Calculated properties

Calculations on trigonal Mn2SnO6 in P-31m (start: r²SCAN) with DFT (r2SCAN) yield an Eg (r2SCAN starting point of G0W0) of 1.75 eV. Calculations on trigonal AgAu2 in P-3m1 with r²SCAN yield a volume per atom of 17 Å³ per atom. With r²SCAN, we obtain for tetragonal Ti8AlSi3 in P422 a volume per atom of 16 Å³ per atom. With a learned potential, on slabs that it relaxed and DFT didn't, we obtain for monoclinic In2Ti5O12 in C2/m a Wulff-averaged surface energy from slabs optimized by a machine learning interatomic potential without DFT relaxation of 0.77 J m-2, a surface area share of the dominant form in the equilibrium morphology (slabs relaxed by ML potential, not DFT) of 30 %, an equilibrium crystal shape (ECS) flatness (slabs relaxed by ML potential, not DFT) of 1.21, an equilibrium morphology elongation (slabs optimised with an ML potential, not with DFT) of 1.54 and a sphericity of the equilibrium crystal shape from slabs relaxed with a machine-learning potential rather than DFT of 0.88. With HSE06 with spin-orbit coupling, we obtain for rhombohedral KPb2BiSe2S2 in R-3m an Eg,dir − Eg (HSE06+SOC) of 0.00 eV and a HSE06 energy gap without minus with spin-orbit interaction of 0.55 eV. In the lab, TaSbO4 (Pna21) shows a band gap of 3.7 eV (powder, diffuse reflectance). Calculations on monoclinic TaSbO4 in Cc with r²SCAN yield a calculated energy gap of 3.1 eV. With r²SCAN, we obtain for the (100) surface of Sm4Re3Al5 in C2221 a γ_surf of 1.4 J m-2. With PBE0, we obtain for rhombohedral Cs9K3B24O40Br4 in R3m a calculated energy gap of 7.1 eV. Calculations on the point defect Na_Cd in monoclinic Cs8Mg3Cd9Te4S12 in Pc with the study of a defect (r2SCAN+rVV10, against HSE06's band edges, with one trapped carrier's self-interaction removed) yield an E_form (mid-gap Fermi level, growth conditions favoring the defect) of 0.05 eV. Calculations on the B2 iron monosilicide (110) surface (slab: large) with learned potential, on a structure that it relaxed and DFT didn't yield a COOH adsorption energy from a machine learning potential (structure relaxed with that potential, not DFT) of -0.67 eV, a HCOO adsorption energy from a machine learning potential (structure relaxed with that potential, not DFT) of -1.24 eV and an E_ads(COOH) − E_ads(HCOO) (MLIP energies, MLIP-relaxed geometry, no DFT relaxation) of 0.56 eV. In experiments on La2O3 (P-3m1), the band gap is 6.0 eV (indirect, approximate). With HSE, we obtain for hexagonal lanthanum(III) oxide in P-3m1 a calculated energy gap of 5.3 eV. With r²SCAN, we obtain for the (113) surface of WMo2Al8 in C2/m an electron work function of 4.5 eV. Calculations on BaNi2P4 in Immm with r²SCAN yield a shear modulus G of 55 GPa and a Young's modulus of elasticity of 141 GPa. Calculations on SrTi3O7 in P21/m with derived from the study of a defect (r2SCAN, against HSE06's band edges), and from the study of self-trapping (r2SCAN, with the carrier's self-interaction removed) yield a ΔE for replacing h⁺ with H⁺ of -1.68 eV. Calculations on the point defect Ge_As in orthorhombic Al5As3SeS2 in Pmc21 with the study of a defect (r2SCAN+rVV10, against HSE06's band edges, with one trapped carrier's self-interaction removed) yield an E_form (mid-gap Fermi level, growth conditions favoring the defect) of 0.80 eV. With r²SCAN, we obtain for orthorhombic Ta3ZnN in Cmcm a bulk modulus K of 244 GPa. Calculations on the tetragonal Sc2TaN2 (110) surface in P4/nmm with r²SCAN yield an electron work function of 3.4 eV. Calculations on cubic MoSi in P213 with r²SCAN yield a mass per unit volume of 7.18 g/cm^3, a cohesive energy per atom of 5.46 eV atom⁻¹ and a Fermi-level density of states of 0.614 per eV per atom. With r²SCAN, we obtain for trigonal CoNiGa3 in P3m1 a ΔEf of -0.3 eV atom⁻¹. With GGA-PBEsol, we obtain for half-Heusler titanium cobalt antimonide in F-43m a bulk modulus K of 157 GPa. With r2SCAN+rVV10, we obtain for tetragonal thallium metaniobate (TlNbO3) in P4mm a shear modulus G of 30 GPa and a Young's modulus of elasticity of 78 GPa. Calculations on orthorhombic LiInOF2 in Pnma with HSE yield a calculated minimum direct energy gap of 4.61 eV. With a fit to the RPA's screening (on r2SCAN's bands), we obtain for orthorhombic Hf3CO4 in Pnma an inverse screening length of 1.49 Å⁻¹. Calculations on tetragonal NiThN2 in I4/mcm with r²SCAN yield a ΔEf of -1.1 eV atom⁻¹.